Q: What does r2SCAN give for tetragonal YRu2B2 (yttrium ruthenium boride) [I4/mmm]?
A: The yttrium electric field gradient (V_zz) is -13.7 ×10²¹ V/m², the yttrium electric field gradient (EFG) asymmetry parameter is 0.00, the ruthenium electric field gradient (V_zz) is 15.3 ×10²¹ V/m², the ruthenium electric field gradient (EFG) asymmetry parameter is 0.00, the magnitude of the Ru quadrupole coupling constant is 170 MHz and the max. NQR freq. (Ru) is 51.1 MHz.

Task: estimate the r²SCAN+rVV10 result for monoclinic Cs4AuHCl2 [P2/m].
Answer: per-atom electron population of the occupied Cl(3p) states 5.8 and barycentre of the filled part of the Cl 3p band referenced to the valence band edge E_v -2.55 eV

Task: estimate the r2SCAN result for trigonal NaLiPtF6 (sodium lithium platinum fluoride) [P-31c].
Answer: per-atom electron population of the occupied Pt(5d) states 7.4, barycentre of the filled part of the Pt 5d band referenced to the valence band edge E_v -3.14 eV, per-atom electron population of the occupied F(2p) states 5.6 and barycentre of the filled part of the F 2p band referenced to the valence band edge E_v -3.33 eV

Task: estimate the r2SCAN result for Pd2RhO4 [C2/m].
Answer: electronic density of states at the Fermi level N(E_F) 0.23 per eV per atom

Task: estimate the r2SCAN result for orthorhombic intermetallic Sc6PdAu5 [Cmmm].
Answer: interband imaginary permittivity ε″ at 3 eV 7.1 and interband imaginary permittivity ε″ at 5 eV 9.2

Q: What does r2SCAN give for MgHfIrGa [F-43m]?
A: The interband imaginary permittivity ε″ at 3 eV is 13 and the interband imaginary permittivity ε″ at 5 eV is 15.

Q: What does r²SCAN+U give for CaLaMnTiO6 [Pc]?
A: The density ρ is 5.35 g/cc.

Task: estimate the r2SCAN result for V5Se2S6 [C2/m].
Answer: K_0 71 GPa

Q: What does HSE06 give for orthorhombic yttrium oxyfluoride [Pnma]?
A: The computed direct gap E_g^dir is 6.66 eV and the computed E_g (with SOC) is 6.66 eV.
In experiments on YOF (R-3m), the band gap is 7.2 eV (powder).

Task: estimate the r²SCAN+rVV10 shifted to the HSE06 gap result for triclinic SbH3SO4F6 [P-1].
Answer: threshold energy for direct absorption of 1 per micrometer 7.42 eV, computed absorption threshold measured from the band-gap energy 0.64 eV, threshold energy for direct absorption of 10 per micrometer 8.19 eV, direct absorption coefficient at 589 nm 0.00 per μm and photovoltaic efficiency limit of a 0.5 μm film from direct optical transitions 0.0 %

Q: What does r2SCAN give for Zr5Zn3 [Cmmm]?
A: The computed energy gap is 0.00 eV.

Q: What does r2SCAN give for tetragonal intermetallic Zr5Ru4Ga [P4/mmm]?
A: The optical reflectivity R at 450 nm is 50 %, the optical reflectivity R at 550 nm is 53 %, the optical reflectivity R at 633 nm is 56 % and the optical reflectivity R at 650 nm is 56 %.